DFT results

Compound  Space group  System  Theory  Remark  Result  lab value
Ir2MgAl  P4/mmm  -  HSE06  -  volume 13.9 Å³/atom  -
Ca5VO6  C2/m  -  PBEsol+DMFT  not the ground state  largest lasting moment of a d shell in the paramagnet 2.936 μB; largest instantaneous moment of a d shell 3.005 μB  -
Ni3Ga2Zn  P-3m1  -  r2SCAN  -  volume 11.8 Å³/atom  -
CsZnAs  C2/m  at 4 GPa  r2SCAN  -  longest distance from As to its first shell of neighbours 2.551 Å; change in volume -14.02 %  -
SrPt3Ga2  P6/mmm  -  optB86b-vdW  -  volume 18.5 Å³/atom  -
AgTaO3 (silver tantalate)  R-3  -  r2SCAN  -  volume 13.6 Å³/atom  AgTaO3 (R3c): volume 12.10 Å³/atom (diffraction)
Zr2WMo  P4mm  -  PET-OMat-S (machine-learned potential)  -  volume 19.2 Å³/atom  -
BeCu2SnTe4  I-4  -0.8% uniaxial strain along [100]  MACE-MPA-0 (machine-learned potential)  -  lowest optical phonon at the zone centre (negative if imaginary) 59.48 cm⁻¹  -
AgBS2  I-42d  -1% equibiaxial strain in (001)  PET-OMat-S+D3(BJ) (machine-learned potential)  -  volume 15.6 Å³/atom  -
Mg4AuCu3  P4/mmm  -  LDA  -  volume 15.1 Å³/atom  -
AgRb2GaF6  P-3m1  -  PET-MAD-S 1.6 (machine-learned potential)  -  bulk modulus 21 GPa  -
Y2Sc3In2N7  R3m  -1.5% equibiaxial strain in (0001)  HSE06  -  lowest optical phonon at the zone centre (negative if imaginary) 66.79 cm⁻¹  -